[r2SCAN-L] chalcopyrite AgAlS2: cell parameter a = 5.753 Å, c-axis lattice parameter = 10.289 Å [measured: a = 5.707, c = 10.28 Å (chalcopyrite, 298 K)]
[r2SCAN+rVV10] Bi2 Rb1 (space group No. 227): cell parameter a = 9.554 Å [measured: a = 9.586 Å (cubic MgCu2-type Laves phase, time-of-flight neutron powder diffraction)]